HSE06 gives lead incorporated on the antimony sublattice in palladium nickel antimonide PdNiSb in F4̄3m (1 in 8) a density of states within about 0.4 eV of the Fermi energy of 0.475 states/eV per atom. HSE06 gives CrVP₂O₈F₂ in P1̄ a unit-cell parameter a of 5.032 Å, a unit cell dimension b of 5.185 Å and a c-axis length of 7.218 Å. r2SCAN-L gives cadmium incorporated on the gold sublattice in lithium gold carbide LiAuC₂ in P6̄m2 (1 in 12) (remark: doubtful: it includes the strain energy of another functional's geometry) a substitution energy of 0.62 eV. PET-OMAD-S (machine-learned potential) gives Na₂Nb₂Se₃S in P3m1 a heat of formation of -1.12 eV atom⁻¹. SevenNet-l3i5+D3(BJ) (machine-learned potential) predicts that the magnesium yttrium fluoride MgY₂F₈ in C2/m has a heat of formation of -4.01 eV atom⁻¹. r²SCAN predicts that a slab cut parallel to the (110) plane of intermetallic TiAu₂Al (about 9 Å thick, with Ga for the outermost Al) has a net magnetization of 0.30 μB/atom. r²SCAN gives In4SbAs3Sn4S4 in R3m a computed band-gap energy of 0.00 eV. Measurements on NpAl2 (Fd-3m) find an ordered moment of 1.51 μB (polycrystal, for Np, Mössbauer hyperfine field). HISS gives intermetallic NpAl₂ in Fd3̄m (remark: doubtful: the cells may be in different spin or electronic states, so their differences needn't come from the stated change) a density of states within about 0.4 eV of the Fermi energy of 0.370 states/eV per atom, a spin polarization around the Fermi energy of 17.21 % and a largest single-site spin moment (m_max) of 3.951 μ_B. r²SCAN predicts that a (110) slab of hafnium zirconium titanium nitride HfZrTi₂N₄ in P4mm (11.0 Å film) has an average nearest-neighbor distance of 2.110 Å, a height difference between the highest and lowest nuclei in the film of 9.124 Å and a closest atom–atom distance of 2.014 Å. r²SCAN predicts that a (110) slab of intermetallic Co₂AgAl₃ in P4/mmm (4.0 Å film) has a net magnetization of 0.38 μB/atom. r²SCAN gives a neutral oxygen vacancy defect (next to 2 V and 1 W) in tungsten titanium vanadium oxide W₂TiVO₈ in P2/m (24-atom cell) (remark: not the ground state) an average outward breathing displacement of the defect's nearest neighbours of -0.232 Å and a greatest distance moved by any host atom of 0.441 Å. PBEsol predicts that Ti3MoRh2 in P-3m1 has a mean atomic volume of 14.6 Å³/atom. PET-OMat-S (machine-learned potential) predicts that a neutral manganese vacancy defect (4-fold site) in manganese boride Mn₃B₂ in P4/mbm (40-atom cell, Mn-rich) has a formation energy of 2.03 eV. HSE06 gives a neutral germanium vacancy defect (site 3 of 7) in Ge₇Si₇C₂ in Cm (32-atom cell, from the pure elements) (remark: doubtful: it includes the strain energy of another functional's geometry) a formation energy of 1.88 eV. rev-vdW-DF2 predicts that a (110) slab of intermetallic Mg₃RhCu₂ in P4/mmm (8.9 Å film) has a computed band-gap energy of 0.00 eV. OFR2 gives hafnium incorporated on the titanium sublattice in intermetallic TiV₃ in Fm3̄m (1 in 8) (remark: doubtful: it includes the strain energy of another functional's geometry) a substitution energy of 0.42 eV.